Simulation summary

PET-OMat-S (machine-learned potential) predicts that TiZn<sub>2</sub>Ga [No. 123] has a volume of 15.1 Å³ per atom.
DFT-r2SCAN gives ZnSiO<sub>3</sub> [No. 38] a formation energy of -2.41 eV per atom. In the lab, ZnSiO3 (phase not stated) shows a formation enthalpy of -1260 kJ/mol (298 K).
DFT-PBEsol predicts that BiNbO<sub>4</sub> [No. 60] has a static dielectric constant of 72.7. Experimentally, BiNbO4 (phase not stated) has a static permittivity of 43 (ceramic, at microwave frequency).
DFT-PBEsol predicts that AuPt<sub>2</sub>Zn [No. 119] has a calculated band gap of 0.00 eV.
BEEF-vdW gives Zr<sub>2</sub>SSe<sub>3</sub> [No. 164] a hole mass (harmonic mean over directions) of 0.294 m_e, a shear modulus (Hill average) of 14.66 GPa, a Young's modulus (Hill average) of 35.86 GPa, an elastic constant C11 of 101.7 GPa and an elastic constant C12 of 19.85 GPa.
M05-2X gives Au<sub>2</sub>S [No. 224] (P = 4 GPa) a calculated smallest direct gap of 5.130 eV.
DFT-HSE06 gives NaCuSe [No. 63] (P = 8 GPa) a calculated smallest direct gap of 2.898 eV.
DFT (LDA) gives K<sub>2</sub>NaAs [No. 216] a calculated band gap of 0.78 eV.
DFT-PBEsol gives W<sub>7</sub>Ge [No. 200] (remark: without LO-TO splitting) a highest zone-center phonon of 259 cm⁻¹.
MS1 predicts that ReO<sub>3</sub> [No. 182] has a volume of 11.5 Å³ per atom. As measured, ReO3 (Pm-3m) has a volume of 13.02 Å³/atom (diffraction).
DFT-r2SCAN gives W<sub>6</sub>GeSi [No. 200] an electron-phonon coupling constant λ of 0.503 and an electrons' mean free path at 300 K of 6.474 nm.
DFT-r2SCAN predicts that PbGeTe4 [I422] (+1% biaxial strain in the (001) plane, other dimensions held) has a density of states within about 0.2 eV of the Fermi level of 0.118 states/eV per atom, an energy relative to the unstrained cell of 2.138 meV/atom and a mean in-plane stress, positive in tension of 1.089 GPa.